GGA-PBE run on ordered Hf0.25Zr0.75O2 (I-42m), N_O (next to 1 Hf and 1 Zr), 1 out of 16 finished: energy of substitution = 5.52 eV
GGA-PBEsol run on Co2Pt3Ni (C2/m), (100)-oriented surface, slab thickness = 13.1 Å finished: magnetic moment = 0.91 μ_B/atom
GGA-PBE run on ordered Cd0.5Zn0.5S0.5Se0.5 (P3m1) finished: lattice parameter along the a axis = 4.109 Å, unit-cell edge length c = 13.58 Å
r²SCAN run on monoclinic Ag2CO3, (001)-oriented surface, slab thickness = 9.8 Å finished: conduction band minimum below the vacuum level = 4.98 eV
GGA-PBE run on rock-salt TiC finished: cell volume per atom = 10.2 Å3/atom [experimental value: volume 10.13 Å³/atom (diffraction)]
vdW-DF-C09 run on Cd7Ag (Fm-3m) finished: cell volume per atom = 19.9 Å3/atom
GGA-PBE run on CuGaS2 (Cm), biaxially strained by -1% in the (10-10) plane finished: lattice parameter along the a axis = 6.642 Å, lattice constant b = 3.762 Å, unit-cell edge length c = 6.166 Å
DFT-LDA run on PdPtSi2 (Pmc21) finished: density of states within about 0.4 eV of the Fermi energy = 0.253 states/eV per atom
GGA-PBE run on CrBr2Cl, sheet (remark: doubtful: it includes the strain energy of another functional's geometry) finished: ΔE_mix vs. isostructural 2D CrBr3 and 2D CrCl3 = 3.107 meV per atom
GGA-PBEsol run on CdMnSeTe (Cm), Sb_Se, 1 out of 8 finished: lattice parameter along the a axis = 7.494 Å, lattice constant b = 4.369 Å, unit-cell edge length c = 7.473 Å, ⟨d⟩ from the doped site to its 4 NNs = 2.700 Å, ΔV_atom/V_atom = 0.884 %
r²SCAN+D3(BJ) run on GaS (R-3m) finished: calculated direct gap Eg,dir = 2.067 eV [experimental value: GaS (3-layer polytype, R-3m): band gap 2.55 eV (film, room-temperature photoluminescence)]
PBE+D3(BJ) run on NbMo3Se8 (Pmm2), S_Se (site 3 of 4), 1 out of 16 (remark: doubtful) finished: density of states within about 0.4 eV of the Fermi energy = 0.280 states/eV per atom
r²SCAN+D3(BJ) run on ordered Zn0.25Cd0.75Te (P-43m) finished: cell volume per atom = 32.9 Å3/atom
PBE+D3(BJ) run on BiSb3Se2Te4 (Pm), sheet, 1 layer finished: E_form = -0.13 eV per atom
GGA-PBEsol run on 2H-BaCoO3 (P63/mmc), V_Ba[0], 30-atom supercell, referenced to the pure elements finished: E_form = 7.84 eV
PBE+D3(BJ) run on InGaS2 (P-6m2), neutral S vacancy (next to 3 In), 32-atom cell finished: average outward breathing displacement of the defect's nearest neighbours = -0.237 Å, greatest distance moved by any host atom = 0.240 Å
PBE+D3(BJ) run on In2SeS (Cm) finished: E_form = -0.53 eV per atom
DFT-LDA run on Nb, slab cut parallel to the (001) plane, ~12 Å thick, outermost Nb replaced by Mo (remark: doubtful) finished: magnetic moment = 0.00 μ_B/atom
GGA-PBE run on RuCo2 (P-3m1) finished: lattice parameter along the a axis = 2.589 Å, unit-cell edge length c = 6.224 Å, mass per unit volume = 10.06 g/cm3, mean nearest-neighbour distance = 2.512 Å, shortest interatomic contact = 2.474 Å
rVV10 run on ScSn2SbTe5 (P3m1) finished: E_form = -0.48 eV per atom
GGA-PBE run on stannite Cu2CdGeSe4 (I-42m), (100)-oriented surface, slab thickness = 5.7 Å finished: conduction band minimum below the vacuum level = 4.25 eV
PBE0 run on ordered Mg0.25Cd0.25Zn0.5Se0.75S0.25 (Cm) (remark: doubtful: it includes the strain energy of another functional's geometry) finished: energy of mixing ΔE_mix (reference states: MgCdZn2Se4 and MgCdZn2S4, both in space group Cm) = -5.255 meV per atom
optB88-vdW run on Au3Ag3In2 (P2), Ag_Au[0] (next to 6 Ag and 6 Au), 32 atoms/cell finished: density of states within about 0.4 eV of the Fermi energy = 0.296 states/eV per atom
DFT-LDA run on FeNiB2 (Pmn21), S substituting for B (next to 2 B, 3 Fe and 4 Ni), 1 in 16 (remark: doubtful: it includes the strain energy of another functional's geometry) finished: energy of substitution = 2.44 eV
MEAM (force field) run on Cu3Ni (Pm-3m), (111)-oriented surface, slab thickness = 4.1 Å finished: surface energy σ = 1.23 J/m²
PBE+D3(BJ) run on β-AlGaO3 (remark: doubtful: it includes the strain energy of another functional's geometry) finished: energy of mixing ΔE_mix (reference states: Ga2O3 and Al2O3, both in space group C2/m) = 4.616 meV per atom
DFT-LDA run on ordered Hg0.5Mg0.5S, slab cut parallel to the (110) plane, ~11 Å thick ({100} of the parent cubic lattice), outermost Hg replaced by Pb finished: density of states within about 0.2 eV of the Fermi energy = 0.104 states/eV per atom
r²SCAN run on ordered Ga0.4Al0.6P (Cm), (010)-oriented surface, slab thickness = 7.7 Å finished: mean nearest-neighbour distance = 2.328 Å, film thickness measured between the outermost atomic centers = 6.197 Å, shortest interatomic contact = 2.314 Å
PBEsol+D3 run on Si2N2O (Cmc21), (010) surface, 11.1 Å film finished: ionization potential (IP) = 6.66 eV
GGA-PBEsol run on SrCd2Sb2, slab cut parallel to the (11-20) plane, ~9 Å thick, outermost Sb replaced by As finished: mean nearest-neighbour distance = 2.818 Å, height difference Δz between the highest and lowest atoms = 7.045 Å, separation between a replacement atom and the closest atom in the rest of the thin film = 2.682 Å
HSE run on GeBiSb3Se7 (P3m1), V_Se[0] (site 5 of 7), 36 atoms/cell (remark: doubtful: the step to a band edge, which was taken from another method's bands, may not hold here) finished: calculated widest gap in the density of states around EF = 0.738 eV, calculated HOMO-LUMO energy gap ΔEHL = 0.738 eV
r²SCAN+D3(BJ) run on Ga3BNP3 (Amm2) finished: cell volume per atom = 15.7 Å3/atom